At the r²SCAN+D3(BJ) level, Bi2InO4F in C2/m shows a hole mass (harmonic mean over directions) of 1.390 m_e.
According to GGA-PBEsol, a (010) slab of Ir-Ni compound IrNi5 in Amm2 (5.1 Å thick film) has a density of states within about 0.2 eV of the Fermi level of 1.940 states/eV per atom, a spin polarisation near the Fermi level of -51.60 % and a largest spin moment on one atom of 0.826 μB.
According to TASK, the point defect As(i)[0] in Al7NAs6 in R3 (periodic cell with 42 atoms) has a calculated widest gap near the Fermi level of 0.706 eV and a calculated gap between filled and empty levels of 0.706 eV.
At the r²SCAN level, a (001) slab of Pd-Au-Al compound Pd5AuAl6 in P2/m (13.0 Å thick film) shows a work function of 4.83 eV.
According to HSE, the point defect V(Nb)[0] in Zr-Nb-Ga compound ZrNbGa in P4/nmm (24-atom cell, μ_i = μ_i(pure element)) (remark: doubtful: it includes the strain energy of another functional's geometry) has a formation energy of 2.73 eV.
Experimentally, FeCoNi (alloy, Fm-3m) has a Poisson's ratio of 0.34 (isotropic average from single-crystal sound velocities). Experimentally, FeCoNi (Fm-3m) has a shear modulus of 60 GPa (polycrystal) and a Young's modulus of 162 GPa (polycrystal). According to GGA-PBEsol, the Fe-Co-Ni compound FeCoNi in Pnma has a density of states within about 0.4 eV of the Fermi level of 1.311 states/eV per atom, a spin polarisation near the Fermi level of -24.83 %, a shear modulus (Hill average) of 82.14 GPa, a Young's modulus (Hill average) of 219.0 GPa, a largest spin moment on one atom of 2.479 μB and a Poisson's ratio (Hill average) of 0.333.
At the MGGAC level, the (001) surface of BaTeO4 in P21/c (20.3 Å film) shows an electron affinity of 2.17 eV.
At the GGA-PBEsol level, the (110) surface of ThRhSb in F-43m (11.7 Å film) shows an ionization energy of 3.56 eV.